We ran LDA (VWN) on HfN in #225 (keeping the TiN lattice) and found that its N(E) within ~0.2 eV of EF is 0.245 states/eV per atom and its mean Fermi velocity ⟨vF⟩ is 12.87 10⁵ m/s.
When a sheet of La2O2Sb2Se3S is calculated with PBE (remark: doubtful), the VBM depth below vacuum is 4.72 eV.
We ran LAK on CaF2-type PtGa2 (keeping the PtAl2 lattice) and found that its N(E) within ~0.2 eV of EF is 0.346 states/eV per atom and its mean Fermi velocity ⟨vF⟩ is 11.52 10⁵ m/s.
We ran GW (G0W0 from PBE) on GaAlAsSb in #156 and found that its calculated lowest direct band-gap energy E_dir is 0.715 eV.
When LaRu2Cd2B in #123 (+4.5% (001) biaxial strain) is calculated with PBEsol, the lattice constant a is 4.446 Å, the unit-cell edge length c is 5.715 Å, the ρ_calc is 8.477 g/cm3, the mean nearest-neighbour (NN) spacing is 2.476 Å, the d_min(B–first shell) is 2.223 Å and the maximum first-shell bond length around boron is 2.223 Å.
When Ca4PI5 in #139 is calculated with GLLB-SC, the calculated band gap is 4.06 eV.
When Al4PbSi in #160 is calculated with PBEsol (remark: doubtful), the lattice constant a is 4.287 Å.
When tetragonal Mo5Si3 in #140 is calculated with LDA, the calculated band gap is 0.00 eV. In the lab, it shows a band gap of 0 eV (metallic, no gap).
When HfTa3C4 in #221 is calculated with PBEsol, the formation enthalpy is -0.78 eV/atom.
When Ti2VSnSe8 in #164 (-3.6% (0001) biaxial strain) is calculated with PBE+D3(BJ), the mean atomic volume is 20.6 Å³/atom.
When a 2D form of Ga2TeSe is calculated with PBE+D3(BJ) (remark: doubtful), the VBM depth below vacuum is 5.09 eV.
When Sn5Ge3 in Cm (Cm order with 38% unlike pairs) is calculated with MACE-MPA-0 (machine-learned potential), the formation enthalpy is 0.06 eV/atom.
We ran MS2 on L12 Ni3Mn in Pm-3m and found that its mean atomic volume is 10.9 Å³/atom. Experiment gives Ni3Mn (Pm-3m) a volume of 11.60 Å³/atom (diffraction).
We ran CHGNet 0.3.0 (machine-learned potential) on 4H-Ge (+1.5% (0001) biaxial strain) and found that its mean atomic volume is 23.9 Å³/atom. In experiments on unstrained Ge (Fd-3m), the volume is 22.64 Å³/atom (298 K, diffraction).
When bcc Fe is calculated with BLYP, the N(E) within ~0.2 eV of EF is 1.034 states/eV per atom, the mean Fermi velocity ⟨vF⟩ is 3.661 10⁵ m/s, the near-EF spin polarization is 18.67 % and the largest local spin magnetic moment μ_spin is 2.399 μB. In experiments on it, the ordered moment is 2.22 μB (bcc, for Fe, polarised neutron diffraction).
When MgZnO2 in #141 (+0.5% uniaxial deformation along [100]) is calculated with rigid-ion Morse (force field), the mean atomic volume is 9.3 Å³/atom.
When Ga8NAs4Sb3 in P3m1 is calculated with PBEsol, the mean atomic volume is 23.4 Å³/atom.
When Be12Cr in #139 is calculated with PBEsol, the N(E) within ~0.4 eV of EF is 0.215 states/eV per atom, the near-EF spin polarization is -3.35 % and the largest local spin magnetic moment μ_spin is 1.549 μB.
We ran PET-MAD-S 1.6+D3(BJ) (machine-learned potential) on Pb2SnTiO6 in #123 and found that its mean atomic volume is 12.8 Å³/atom.
We ran PBE+D3(BJ) on PbSiAs2 in #160 and found that its ρ_calc is 5.692 g/cm3, its mean nearest-neighbour (NN) spacing is 2.461 Å, its lattice constant a is 3.866 Å, its unit-cell edge length c is 26.04 Å and its mean distance between the silicon site and the 4 closest atoms is 2.426 Å.
When Ba2FeNbO6 in Pmm2 is calculated with r²SCAN, the calculated band gap is 0.00 eV.
When GeSi3 in R3m is calculated with Tersoff (force field), the lowest q = 0 optical phonon frequency ν_opt (minus sign if imaginary) is 144.3 cm^-1.
We ran PET-OMat-S+D3(BJ) (machine-learned potential) on HfZr3O8 in #38 and found that its mean atomic volume is 11.2 Å³/atom.
When Ba2TiSiO6 in #225 is calculated with r2SCAN+D3(BJ) (remark: doubtful), the mh* (harmonic average over directions) is 1.164 mₑ.